h-boron nitride (-2.4% (0001) biaxial strain) was studied in vdW-DF-cx, where its energy relative to the unstrained cell equals 38.53 meV/atom and its mean in-plane stress, positive in tension equals -31.19 GPa. A sheet of SnCuO2 (+3% uniaxial strain in its plane, at right angles to a shortest lattice vector) was studied in GGA-PBE (remark: doubtful), where its density of states within about 0.2 eV of the Fermi level equals 0.313 states/eV per atom. Ni$_6$PdFe (P4/mmm) was studied in GGA-PBEsol, where its net magnetic moment equals 0.83 μB/atom. Within rigid-ion Morse (force field), Zr$_2$SrBaO$_6$ (P4/mmm) (-3% (001) biaxial strain) is found to have an energy relative to the unstrained cell of 40.44 meV/atom and a mean in-plane stress, positive in tension of -16.06 GPa. ZnNaAs (P4/nmm) was studied in GGA-PBEsol (remark: without LO-TO splitting), where its highest zone-center phonon frequency equals 226 cm-1. GaAlP2 (Cm) was studied in MACE-MPA-0 (machine-learned potential), where its formation energy equals -0.53 eV/atom. Within GGA-PBE, Al$_2$TiLa$_3$O$_9$ (P4/mmm) is found to have a density of states within about 0.4 eV of the Fermi level of 0.187 states/eV per atom and a spin polarisation near the Fermi level of 28.65 %. Li$_2$InF$_3$ (Immm) (at a pressure of 4.5 GPa) was studied in GGA-PBEsol, where its volume equals 11.4 Å³/atom. Within GGA-PBEsol, ordered In$_{0.5}$Ga$_{0.5}$O (P6$_3$/mmc) is found to have a formation energy of -1.50 eV/atom. perovskite potassium zinc fluoride (Pm-3m) (-1.5% strain applied along the [001] axis) was studied in rSCAN, where its mean electron effective mass equals 0.46 m_e. Within GGA-PBE, Al$_2$GaScN$_4$ (P4/mmm) is found to have a hole mass (harmonic mean over directions) of 0.330 m_e. SbNbAs2Cl2 (P3m1) was studied in vdW-DF-C09 (remark: doubtful: it includes the strain energy of another functional's geometry), where its formation energy equals -0.50 eV/atom. Within PET-MAD-S 1.6 (machine-learned potential), MgGeO3 (C2/m) (+1.5% uniaxial strain along [100]) is found to have an energy relative to the unstrained cell of 1.035 meV/atom and a uniaxial stress, positive in tension of 1.918 GPa. CuGaCd (Pmmm) was studied in PET-OMAD-S (machine-learned potential) (remark: without LO-TO splitting), where its highest zone-center phonon frequency equals 240 cm-1. Within DFT-LDA, Sc$_4$GeO$_8$ (C2/m) (remark: doubtful) is found to have a mean electron effective mass of 2.10 m_e. Within WC, Sn$_2$Cu$_3$Ni$_3$ (Pm) (remark: doubtful: it includes the strain energy of another functional's geometry) is found to have a formation energy of -0.12 eV/atom. α-boron (+3.6% shear, axes [1-100] and [0001]) was studied in GGA-PBEsol, where its hole mass (harmonic mean over directions) equals 0.278 m_e, its energy relative to the unstrained cell equals 6.002 meV/atom and its shear stress equals 7.470 GPa. Experimentally, unstrained B (β-rhombohedral, R-3m) has a hole mass of 1.8 m_e. Within PET-OMAD-S (machine-learned potential), B$_2$NP (R3m) (remark: without LO-TO splitting) is found to have a highest zone-center phonon frequency of 995 cm-1. Within GGA-PBEsol, NbBiSe$_4$ (Cmmm) is found to have a formation energy of -0.32 eV/atom. Within GGA-PBE, Sc$_2$GaN$_3$ (P-3m1) is found to have a computed smallest direct gap of 2.005 eV. Within GGA-PBEsol, alpha-PbO2-type SnO2 (Pbcn) is found to have an elastic Debye temperature of 495.7 K. As measured, SnO2 (rutile, P42/mnm) has a Debye temperature of 563 K. Mo$_2$S$_2$SeTe (P3m1) (-0.5% (0001) biaxial strain) was studied in PBE+rVV10L, where its hole mass (harmonic mean over directions) equals 1.218 m_e, its energy relative to the unstrained cell equals 0.752 meV/atom and its mean in-plane stress, positive in tension equals -1.109 GPa. Si$_3$C$_5$ (P-43m) (-0.75% (001) biaxial strain) was studied in GW (G₀W₀@PBE), where its computed band gap equals 2.09 eV. Within revTPSS, Sc$_3$B$_5$As$_8$ (Pm) (remark: doubtful: it includes the strain energy of another functional's geometry) is found to have a formation energy of -0.17 eV/atom. Within r²SCAN, a 2D slab of Bi$_3$SbTe$_6$ (uniaxially strained by +2% along a shortest lattice vector, transverse dimensions unchanged) is found to have an energy relative to the unstrained cell of 2.190 meV/atom and a uniaxial stress, positive in tension of 1.101 N/m. LiOH (lithium hydroxide) (P4/nmm) (-2.4% strain along the [110] axis, no transverse cell relaxation) was studied in PBE+D3(BJ) (remark: without LO-TO splitting), where its highest zone-center phonon frequency equals 3787 cm-1. In experiments on unstrained LiOH (P4/nmm), the highest zone-centre phonon is 3678 cm⁻¹ (powder, infrared absorption). Within PBE+D3(BJ), 1T-niobium diselenide (P-3m1) is found to have a density of states within about 0.2 eV of the Fermi level of 0.551 states/eV per atom and a mean Fermi velocity of 5.093 10⁵ m/s. Within DFT-LDA, Ge$_2$Sc$_2$Te$_5$ (P-3m1) is found to have a hole mass (harmonic mean over directions) of 0.521 m_e. NbBiLi$_2$O$_6$ (Amm2) was studied in MACE-MPA-0 (machine-learned potential) (remark: without LO-TO splitting), where its highest zone-center phonon frequency equals 835 cm-1. O3-type sodium cobalt oxide was studied in HSE, where its computed band gap equals 4.04 eV. Li$_9$Ge$_4$ (P6$_3$/mmc) (+1.12% shear, axes [1-100] and [11-20]) was studied in GGA-PBE, where its mean distance to the nearest neighbour equals 2.605 Å, its shortest distance from Ge to its first shell of neighbours equals 2.417 Å and its longest distance from Ge to its first shell of neighbours equals 3.195 Å. Within DFT-LDA, NaCl-type lanthanum monoselenide is found to have a density of states within about 0.2 eV of the Fermi level of 0.575 states/eV per atom, a mean Fermi velocity of 7.075 10⁵ m/s, a shear modulus (Hill average) of 35.87 GPa, a Young's modulus (Hill average) of 94.15 GPa, an elastic constant C11 of 210.8 GPa and an elastic constant C12 of 19.93 GPa.